Compound; Symmetry; Functional; Remark; Magnetization M [Bohr magnetons per atom]; measured
Ca2Y2O5; Pnma, no. 62; DFT-r2SCAN; -; 0.0; -
Li15Mn4O(PO4)3P4; P-42m, no. 111; DFT-HSE06; -; 0.0; -
BCNF4; Pnma; HSE06+D3; -; 0.0; -
LiZn2ScS4; P-3m1, no. 164; r²SCAN+rVV10; -; 0.0; -
Ni2TaSi; Cmcm; DFT-r2SCAN; -; 0.0; -
Sr2CrOsO6; P21/m; r²SCAN+U; -; 0.0; Sr2CrOsO6 (R-3): saturation moment per atom = 0.022 μB (polycrystal, 4.5 K, vibrating-sample magnetometry up to 35 T)
CuScSiS4; I-4, no. 82; DFT-r2SCAN; -; 0.0; -
CaSn2Se4F2; R-3m, no. 166; r²SCAN+rVV10; -; 0.0; -
SbTe3; C2/m, no. 12; r²SCAN+rVV10; -; 0.0; -
MgMn2SbN; P4/mmm, no. 123; DFT-r2SCAN; -; 0.0; -
Fe2SnGe; P-3m1, no. 164; DFT-r2SCAN; the magnetic order is undecided; 0.0; -
AgIn4As3; P-3m1, no. 164; r²SCAN+rVV10; -; 0.0; -
ZnScNb2N5; Pnma, no. 62; DFT-r2SCAN; -; 0.0; -
Co2PdZn2; P4_12_12, no. 92; DFT-r2SCAN; -; 0.7; -
Mg3Ga2N4; P4_2/n, no. 86; DFT-r2SCAN; -; 0.0; -
Sr2ZrSe4; P-62m; DFT-r2SCAN; -; 0.0; -